First-principles data

Q: What does r²SCAN+rVV10 give for monoclinic C2TaZr3 [C2/m, no. 12] (remark: doubtful: it includes the strain energy of another functional's geometry)?
A: The formation energy from the elements is -0.71 eV atom⁻¹.

Q: What does DFT (PBEsol) give for SnCu3O4 [Pc]?
A: The electronic density of states near the Fermi level (within about 0.4 eV) is 0.527 states/eV per atom, the spin polarization near the Fermi level is -27.44 %, the maximum site-projected spin moment is 0.323 μ_B and the energy relative to the I-42m ordering is 0.967 meV per atom.

Experimentally, unstrained Mn2FeSn (alloy, P63/mmc) has a saturation moment per atom of 1.045 μB (5 K, neutron powder diffraction).
Q: What does PBEsol+SOC give for Mn2FeSn [P4/mmm] (on the lattice of Mn2FeGe)?
A: The total magnetic moment per atom is 1.38 μB/atom.

Task: estimate the r2SCAN meta-GGA result for rhombohedral AlSc2Se [R3m, no. 160] (using the Sc2InSe cell parameters).
Answer: average distance from each atom to its closest neighbor 2.801 Å and mean Al-site bond distance (CN = 6) 3.039 Å

Q: What does SevenNet-0 (machine-learned potential) give for rhombohedral LuMg2O6Sb [R3, no. 146] (using the Mg2ScSbO6 cell parameters)?
A: The G_H is 78.79 GPa, the Young's modulus E in the Hill approximation is 205.2 GPa, the C11 is 285.2 GPa, the C12 is 134.2 GPa, the C13 is 118.3 GPa and the C33 is 247.2 GPa.

Task: estimate the HSE06 hybrid DFT result for V2MoO8 [C2/m].
Answer: computed minimum direct band gap 1.814 eV

Task: estimate the r2SCAN meta-GGA result for rhombohedral AmBi [R-3m, no. 166].
Answer: V/N 34.2 Å3/atom

Task: estimate the r2SCAN meta-GGA result for CGaMo2 MAX phase.
Answer: electronic density of states near the Fermi level (within about 0.2 eV) 0.536 states/eV per atom